Relaxed structures from a DFT study of interstitial Si in AlF3 (R-3c)

They can include metastable forms and reference structures, such as a clean host or a free molecule. Learned potentials proposed many of the starting structures, and made any amorphous part.

A periodic cell (Al16F48Si, charge +2), relaxed in r2SCAN:
65
Lattice="-4.884 -8.4593 0 -9.768 0 0 -4.884 -2.8198 -8.323" pbc="T T T"
Al -19.513 -11.262 -8.313
Al -14.681 -11.268 -8.313
Al -17.09 -7.08 -8.313
Al -12.211 -7.048 -8.295
F -14.199 -9.881 -7.283
F -9.306 -9.868 -7.296
F -16.102 -8.158 -7.297
F -11.188 -8.132 -7.326
F -13.657 -7.394 -7.322
F -8.769 -7.359 -7.289
F -6.882 -5.662 -7.258
F -11.785 -5.622 -7.324
F -13.668 -3.912 -7.282
F -8.79 -3.901 -7.261
F -11.224 -3.124 -7.294
F -6.315 -3.129 -7.266
Al -7.327 -4.229 -6.352
Al -14.671 -8.468 -6.28
Al -9.751 -8.472 -6.281
Al -12.209 -4.208 -6.28
F -15.647 -9.533 -5.21
F -10.791 -9.527 -5.243
F -13.23 -8.758 -5.229
F -8.34 -8.785 -5.212
F -10.221 -7.079 -5.232
F -15.065 -7.034 -5.25
F -13.175 -5.31 -5.223
F -10.769 -4.583 -5.249
F -12.641 -2.829 -5.211
F -8.321 -5.247 -5.123
F -5.948 -4.58 -5.122
F -7.709 -2.859 -5.122
Al -17.094 -9.868 -4.206
Al -12.211 -9.724 -4.197
Al -14.527 -5.711 -4.198
Al -9.893 -5.714 -4.199
Si -7.326 -4.229 -3.301
F -9.464 -4.224 -3.152
F -6.904 -8.479 -3.13
F -11.754 -8.422 -3.116
F -13.628 -6.757 -3.116
F -8.742 -6.653 -3.127
F -6.263 -6.083 -3.147
F -11.255 -5.97 -3.125
F -4.521 -4.243 -3.127
F -11.218 -2.472 -3.131
F -6.252 -2.385 -3.149
F -8.722 -1.79 -3.131
F -3.854 -1.737 -3.126
Al -7.34 -7.16 -2.041
Al -12.211 -7.05 -2.035
Al -9.858 -2.753 -2.042
Al -4.781 -2.775 -2.04
F -7.713 -5.633 -1.106
F -5.913 -3.858 -1.1
F -8.35 -3.191 -1.107
F -13.205 -8.152 -1.041
F -8.349 -8.17 -1.028
F -10.76 -7.36 -1.041
F -5.894 -7.388 -1.027
F -12.666 -5.637 -1.042
F -10.78 -3.892 -1.031
F -3.404 -3.143 -1.022
F -10.227 -1.377 -1.024
F -5.309 -1.409 -1.028

A periodic cell (Al16F48Si), relaxed in r2SCAN with forces of up to 0.31 eV/Å left:
65
Lattice="-4.884 -8.4593 0 -9.768 0 0 -4.884 -2.8198 -8.323" pbc="T T T"
Al -9.751 -2.821 -8.269
F -13.582 -4.074 -7.498
F -11.11 -8.163 -7.409
F -11.602 -5.754 -7.379
F -9.252 -9.86 -7.267
F -16.05 -8.149 -7.323
F -13.588 -7.452 -7.284
F -8.718 -7.371 -7.341
F -6.894 -5.647 -7.33
F -8.716 -3.896 -7.267
F -6.278 -3.214 -7.34
F -14.184 -9.904 -7.236
F -11.186 -3.186 -7.238
Al -9.716 -8.397 -6.268
Al -12.168 -4.477 -6.343
Al -7.268 -4.246 -6.256
Al -14.657 -8.512 -6.242
F -10.143 -6.945 -5.295
F -13.192 -5.798 -5.342
F -5.881 -4.821 -5.262
F -4.951 -2.731 -5.335
F -15.698 -9.569 -5.209
F -10.885 -9.209 -5.207
F -8.281 -5.266 -5.19
F -10.726 -4.612 -5.217
F -7.604 -2.811 -5.214
F -13.284 -8.812 -5.138
F -8.316 -8.593 -5.141
F -15.196 -7.209 -5.149
Si -13.216 -3.043 -4.897
Al -12.172 -9.836 -4.168
Al -14.613 -5.817 -4.235
Al -9.707 -5.633 -4.167
Al -7.304 -9.671 -4.005
F -4.212 -4.08 -3.412
F -11.773 -8.467 -3.06
F -6.721 -8.336 -3.053
F -13.611 -6.696 -3.072
F -8.668 -6.706 -3.143
F -11.136 -6.015 -3.125
F -9.324 -4.23 -3.109
F -6.212 -2.419 -3.136
F -8.67 -1.792 -3.115
F -6.199 -5.903 -3.047
F -11.14 -2.399 -3.038
F -3.889 -1.388 -2.768
Al -12.15 -7.048 -2.06
Al -9.711 -2.804 -2.068
Al -7.272 -7.002 -2.031
Al -4.861 -2.69 -2.014
F -5.842 -3.94 -1.183
F -12.58 -5.615 -1.078
F -7.788 -5.619 -1.076
F -3.423 -3.183 -1.097
F -10.152 -1.355 -1.106
F -13.18 -8.081 -1.028
F -8.309 -8.077 -0.998
F -10.735 -7.381 -1.002
F -5.859 -7.327 -0.966
F -10.716 -3.876 -1.028
F -8.281 -3.162 -1.033
F -5.386 -1.439 -0.886
Al -7.28 -4.282 -0.054
Al -12.159 -4.232 -0.026
Al -9.712 -0.008 0
